ZnMgO2 in Pmc2_1, #26 by LDA => bulk modulus 142 GPa
Ge2TiSnO6 in R3m, #160 by MACE-MPA-0 (machine-learned potential) => bulk modulus 83 GPa
wurtzite magnesium sulfide in P6_3mc, #186 by PBEsol => bulk modulus 58 GPa; vs measured: MgS (Fm-3m): bulk modulus 78.9 GPa
Zn6S5Te in P3m1, #156 by MACE-MPA-0 (machine-learned potential) => bulk modulus 61 GPa
GaIn2AlO6 in R3, #146 by PBE => bulk modulus 176 GPa
manganese sulfide (MnS) in Fm-3m, #225 by PBEsol (remark: not the ground state) => bulk modulus 62 GPa; vs measured: bulk modulus 81 GPa (alabandite, XRD under pressure)
PdMo3 in Pm-3m, #221 by PBEsol => bulk modulus 268 GPa
PtCo3Si4 in R3, #146 by PET-OMat-S (machine-learned potential) => bulk modulus 207 GPa
WZrO4F2 in Pmmm, #47 by PET-OMAD-S (machine-learned potential) => bulk modulus 146 GPa
CuPt-ordered Ga2PAs by GFN1-xTB (tight binding) => bulk modulus 63 GPa
tin telluride (SnTe) in R-3m, #166, on the lattice of GeTe by PBEsol => bulk modulus 93 GPa; vs measured: unstrained SnTe (cubic, Fm-3m): bulk modulus 43.5 GPa (300 K)
Janus SnSSe in P3m1, #156 by rev-vdW-DF2 => bulk modulus 33 GPa
Co3Ru2Nb in P3m1, #156 by MACE-MPA-0 (machine-learned potential) => bulk modulus 204 GPa
auricupride (Cu3Au), on the lattice of PdCu3 by PET-OMAD-S (machine-learned potential) => bulk modulus 202 GPa; vs measured: unstrained Cu3Au (Pm-3m): bulk modulus 152 GPa
Ti3HfC4 in C2/m, #12 by PET-OMat-S (machine-learned potential) => bulk modulus 241 GPa
WVHf in Imma, #74 by SevenNet-0 (machine-learned potential) => bulk modulus 183 GPa
rock-salt zinc oxide in Fm-3m, #225 by PBEsol => bulk modulus 188 GPa; vs measured: bulk modulus 191 GPa (powder, 300 K, X-ray P-V-T Birch-Murnaghan fit)
AgNi2Ge in Fm-3m, #225, on the lattice of Ni2ZnGe by PBEsol => bulk modulus 257 GPa
CdHgSnTe4 in I-4 by PET-OMat-S (machine-learned potential) => bulk modulus 20 GPa
WSO6 in P4/mmm, #123 by MACE-MPA-0 (machine-learned potential) => bulk modulus 195 GPa
alpha-chromium by PBE => bulk modulus 260 GPa; vs measured: bulk modulus 162 GPa (bcc, single crystal, 300 K, adiabatic)
Ag2ClBr in R-3m, #166 by LDA => bulk modulus 66 GPa
MnFe7 in Cmmm, #65 by PET-OMat-S (machine-learned potential) => bulk modulus 141 GPa
magnesium plumbide (Mg2Pb) in Fm-3m, #225 by PBEsol => bulk modulus 39 GPa; vs measured: bulk modulus 38.6 GPa (Voigt average from measured stiffnesses)